Calculated properties

HSE06 predicts that ZB indium monophosphide has a calculated largest eigenvalue gap in the neighborhood of the Fermi level of 1.361 eV and a calculated energy gap between occupied and unoccupied states of 1.361 eV. When it is measured, the band gap is 1.35 eV (cubic (-43m)). r²SCAN+D3(BJ) gives a platinum atom occupying a tellurium lattice site (PtTe) in hexagonal gallium monotelluride (1/16 substitution) a calculated largest eigenvalue gap in the neighborhood of the Fermi level of 0.317 eV and a calculated energy gap between occupied and unoccupied states of 0.317 eV. In the lab, GaTe (P63/mmc) shows a smallest direct gap of 1.45 eV (film, optical transmission).